Calculated properties

| Compound | Symmetry | System | Method | Remark | Result | experiment |
|---|---|---|---|---|---|---|
| Sn2ZrBa3O9 | P4/mmm | - | PBE | - | hole mass (harmonic mean over directions) 1.282 m_e | - |
| InScN2 | R-3m | - | PBE | - | hole mass (harmonic mean over directions) 0.410 m_e | - |
| AgAsS2 | R-3m | - | PBE | doubtful: the gap is so narrow that the bands may be inverted | hole mass (harmonic mean over directions) 0.264 m_e | - |
| MoWO6 | P4cc | (001) biaxial strain, ε = +1% | PBEsol | doubtful | hole mass (harmonic mean over directions) 5.239 m_e | - |
| ZnCd2Te3 | Cm | uniaxial strain ε = -1% along [001] | BLYP+D3 | - | hole mass (harmonic mean over directions) 0.156 m_e; energy relative to the unstrained cell 0.369 meV/atom; uniaxial stress, positive in tension -0.350 GPa | - |
| BaB2ZrO6 | R-3 | -2% biaxial strain in the (0001) plane | PBEsol | doubtful | hole mass (harmonic mean over directions) 8.990 m_e | - |
| zinc-blende indium monophosphide | F-43m | uniaxial strain ε = +2% along [111] | RPBE | - | hole mass (harmonic mean over directions) 0.083 m_e; energy relative to the unstrained cell 3.008 meV/atom; uniaxial stress, positive in tension 1.945 GPa | unstrained InP (F-43m): hole mass = 0.56 m_e (300 K) |
| tungsten(IV) sulfide | P63/mmc | ε_biax = +3.6% in the (0001) plane, all other strains zero | PBE+D3(BJ) | - | hole mass (harmonic mean over directions) 0.566 m_e; energy relative to the unstrained cell 39.56 meV/atom; mean in-plane stress, positive in tension 9.563 GPa | WS2 (single layer, P63/mmc): hole mass = 0.4 m_e (monolayer, film, 110 K, ARPES) |
| Cs2SiSe3 | C2/m | - | PBEsol | - | hole mass (harmonic mean over directions) 1.444 m_e | - |
| In2Ga3N5 | R3m | - | r²SCAN | - | hole mass (harmonic mean over directions) 0.286 m_e | - |
| Hf2ZrTiO8 | P-42m | +0.75% uniaxial strain along [100] | LDA | doubtful | hole mass (harmonic mean over directions) 2.241 m_e | - |
| In3GaP4 | Cm | +1.5% biaxial strain in the (001) plane | r²SCAN | - | hole mass (harmonic mean over directions) 0.190 m_e | - |
| CdHgZnSe3 | Imm2 | - | revTPSS | - | hole mass (harmonic mean over directions) 0.110 m_e | - |
| PbSrAsBr | Pmm2 | at 1.5 GPa | PBE+D3 | doubtful: it relaxed to a cell whose proportions differ from the given one's by over 8% | hole mass (harmonic mean over directions) 0.798 m_e | - |
| lead zirconate titanate 50/50 | P4/mmm | - | PBEsol | - | hole mass (harmonic mean over directions) 0.431 m_e | - |
| SbGaS3 | R3c | at 0.5 GPa | PBEsol | - | hole mass (harmonic mean over directions) 0.440 m_e; elastic constant C11 89.09 GPa; elastic constant C12 76.17 GPa; elastic constant C13 29.81 GPa; elastic constant C33 66.07 GPa | - |
| Zr2SrBaO6 | P4/mmm | - | PBE | doubtful | hole mass (harmonic mean over directions) 1.270 m_e | - |
| In2SeS | P-3m1 | - | LDA | - | hole mass (harmonic mean over directions) 0.144 m_e; shear modulus (Hill average) 16.25 GPa; Young's modulus (Hill average) 41.71 GPa; elastic constant C11 76.42 GPa; elastic constant C12 25.85 GPa | - |
| In2GeSiO7 | Cm | ε_biax = +2% in the (010) plane, all other strains zero | r²SCAN | doubtful | hole mass (harmonic mean over directions) 1.839 m_e | - |
| ZnMgSi2O6 | R3 | ε_biax = +1.5% in the (10-10) plane, all other strains zero | PBEsol | doubtful | hole mass (harmonic mean over directions) 2.540 m_e | - |
| LiBiSCl2 | Cmcm | - | r²SCAN | doubtful | hole mass (harmonic mean over directions) 1.150 m_e | - |
| W2GaCuO8 | P2 | ε_biax = -4.5% in the (001) plane, all other strains zero | PBE | doubtful | hole mass (harmonic mean over directions) 2.433 m_e | - |
| AlGa2N3 | P-3m1 | at 8 GPa | PBEsol | doubtful | hole mass (harmonic mean over directions) 0.744 m_e | - |
| ZnHgS2 | P63mc | at 4.5 GPa | PBE+U | - | hole mass (harmonic mean over directions) 0.274 m_e | - |
| butter of arsenic | P212121 | - | r²SCAN+D3(BJ) | doubtful | hole mass (harmonic mean over directions) 3.426 m_e | - |
| Al2LuYO6 | P-3m1 | under uniaxial strain of +3.6% in the [0001] direction, other dimensions fixed | PBEsol | - | hole mass (harmonic mean over directions) 1.260 m_e; energy relative to the unstrained cell 12.18 meV/atom; uniaxial stress, positive in tension 9.553 GPa | - |
| AgRbO | I4/mmm | - | r²SCAN | doubtful | hole mass (harmonic mean over directions) 4.135 m_e | - |
| SbAlO3 | P4mm | - | LDA | - | hole mass (harmonic mean over directions) 0.415 m_e | - |
| Pb4SeSTe2 | P2/m | - | r²SCAN | doubtful | hole mass (harmonic mean over directions) 0.115 m_e | - |
| Ga2Sc2YN5 | Imm2 | uniaxial strain ε = -0.8% along [001] | r²SCAN+D3(BJ) | - | hole mass (harmonic mean over directions) 0.440 m_e; energy relative to the unstrained cell 0.780 meV/atom; uniaxial stress, positive in tension -2.814 GPa | - |
| Al5In2N7 | I-4m2 | - | PBEsol | doubtful | hole mass (harmonic mean over directions) 0.609 m_e | - |
| NbTaO5 | Pmm2 | - | PBE | - | hole mass (harmonic mean over directions) 1.892 m_e | - |